DFT-HSE06 predicts that V3AlN in Cmcm has a volume of 11.7 Å³ per atom.
DFT-PBEsol predicts that Mg2HgZnSeTe3 in Pm has a volume of 30.5 Å³ per atom.
DFT-PBEsol gives HZO in I41/a an energy relative to the I41/amd structure of -21.93 meV/atom.
DFT-HSE06 predicts that Rb3NbO4 in I-42m (+3% (100) biaxial strain) has a computed smallest direct gap of 4.640 eV, an energy relative to the unstrained cell of 4.693 meV/atom and a mean in-plane stress, positive in tension of 1.061 GPa.
r2SCAN+D3(BJ) predicts that VRh8 in I4/mmm has a formation energy of -0.19 eV per atom.
DSH gives Cs2ScI5 in P4/mmm a computed band gap of 4.64 eV.
PET-MAD-S 1.6 (machine-learned potential) gives TaW2B4 in Immm (remark: without LO-TO splitting) a highest zone-center phonon frequency of 742 cm⁻¹.
SevenNet-0 (machine-learned potential) predicts that FeCo3Ni2 in Cmmm has a volume of 10.9 Å³ per atom.
DFT-PBEsol gives HfTiN2O in I4mm an elastic constant C33 of 267.8 GPa, an elastic constant C44 of 21.46 GPa, a Poisson's ratio (Hill average) of 0.383, a longitudinal speed of sound in a polycrystal of 6.238 km/s, a transverse speed of sound in a polycrystal of 2.720 km/s and an elastic Debye temperature of 366.2 K.
PET-OMAD-S (machine-learned potential) gives TaNb3Ni8 in P3m1 (+0.5% (10-10) biaxial strain) a volume of 12.6 Å³ per atom.
PET-OMAD-S (machine-learned potential) gives MgCdZnSe3 in Imm2 (remark: without LO-TO splitting) a highest zone-center phonon frequency of 301 cm⁻¹.
DFT-r2SCAN predicts that chalcopyrite AgGaSe2 in I-42d has a volume of 24.9 Å³ per atom. In the lab, AgGaSe2 (I-42d) shows a volume of 24.26 Å³/atom (diffraction).
HLE16 predicts that Na2CdZnF6 in Fm-3m has a mean electron effective mass of 0.59 electron masses.
DFT (LDA) gives Fe2In3 in P-3m1 a bulk modulus of 103 GPa.
DFT (LDA) predicts that BiGaO2S in P4mm has a hole mass (harmonic mean over directions) of 0.645 m_e, a shear modulus (Hill average) of 46.21 GPa, a Young's modulus (Hill average) of 121.7 GPa, an elastic constant C11 of 190.3 GPa and an elastic constant C12 of 126.7 GPa.
SCAN gives YTi2N3 in I4/mmm (remark: doubtful: the average over energy may be far from the value at the Fermi level itself, and can even change the other way) a density of states within about 0.2 eV of the Fermi level of 0.400 states/eV per atom.
PBEsol+D3(BJ) gives gold trifluoride in C2/m a computed smallest direct gap of 1.390 eV.
DFT-r2SCAN gives Ag7Cu3 in C2/m a volume of 15.6 Å³ per atom.
DFT-r2SCAN gives BaIn3 in Pm-3m a Poisson's ratio (Hill average) of 0.230, a longitudinal speed of sound in a polycrystal of 3.134 km/s, a transverse speed of sound in a polycrystal of 1.855 km/s and an elastic Debye temperature of 194.4 K.
DFT-PBEsol predicts that TiInSn in Cmcm (using the ZrInSn cell parameters) has a computed band gap of 0.00 eV.
TM gives Pt3Sn in Fm-3m a formation energy of -0.31 eV per atom. Measurements on Pt3Sn (phase not stated) find a formation enthalpy of -200 kJ/mol.
rVV10 predicts that TiWS3Se in R3m has a bulk modulus of 52 GPa.
r2SCANh gives zinc silicon phosphide in Pna21 (uniaxial ε_[100] = +1.5%, ε_⊥ = 0) a computed band gap of 2.37 eV. As measured, ZnSiP2 (chalcopyrite, I-42d) has a band gap of 2.1 eV (earlier experiments on single crystals).
DFT (LDA) gives dry ice (carbon dioxide) (pressurized to 0.5 GPa) a mean electron effective mass of 1.67 electron masses.
DFT-PBEsol gives UPdBi2 in P4/nmm a volume of 23.9 Å³ per atom.
LAK predicts that TiTaRe2Mo2 in Imm2 (pressurized to 20 GPa) has a density of states within about 0.2 eV of the Fermi level of 0.920 states/eV per atom.
DFT-PBEsol predicts that Ru5Pt4Mn in P4/mmm (on the lattice of Fe5Pt4Mn) has a mean distance to the nearest neighbour of 2.605 Å and a mean distance from the Ru site to its 12 nearest neighbours of 2.652 Å.
HSE06+D3(BJ) predicts that C5H5Cl3Ti in P21/m (pressurized to 2 GPa) (remark: doubtful) has a mean electron effective mass of 3.30 electron masses.
OFR2 predicts that ScNb2Al4 in I4/mmm (remark: doubtful: it includes the strain energy of another functional's geometry) has a formation energy of -0.41 eV per atom.
PBEsol+DMFT gives Pb3Cu2O5 in Immm a largest lasting moment of a d shell in the paramagnet of 0.088 μB, a largest instantaneous moment of a d shell of 0.622 μB and a mass enhancement of the quasiparticles of 1.102.
WC predicts that AlYCu2 in Fm-3m has a formation energy of -0.37 eV per atom.
DFT-r2SCAN predicts that SrMnZnP in P4/nmm has a density of states within about 0.2 eV of the Fermi level of 0.561 states/eV per atom, a spin polarisation near the Fermi level of -22.91 % and a largest spin moment on one atom of 2.206 μB.